Simulation summary

r2SCAN predicts that NaTlZnS2 (C2/m, no. 12) has a volume of 24.4 Å³/atom.

PET-OMat-S+D3(BJ) (machine-learned potential) predicts that MgCdSe2 (Pc, no. 7) has a volume of 25.7 Å³/atom.

LAK gives Pd2PtSn (P4/mmm, no. 123) (under biaxial strain of -4.5% in the (001) plane) a volume of 16.4 Å³/atom.

r2SCAN predicts that Ag2CdGeS4 (I-4, no. 82) (under biaxial strain of +1.5% in the (001) plane) has a volume of 23.2 Å³/atom.

WC predicts that KCaBr3 (Cmcm, no. 63) has a volume of 31.6 Å³/atom.

PBEsol predicts that ZrTi5Sn2 (I4/mmm, no. 139) has a volume of 18.0 Å³/atom.

When KScS2 (R-3m) is measured, the volume is 22.76 Å³/atom (292 K, diffraction). r2SCAN predicts that KScS2 (P-3m1, no. 164) has a volume of 23.3 Å³/atom.

r2SCAN+SOC gives CaB2HfO6 (R-3c, no. 167) (under biaxial strain of -3.6% in the (0001) plane) a volume of 10.9 Å³/atom.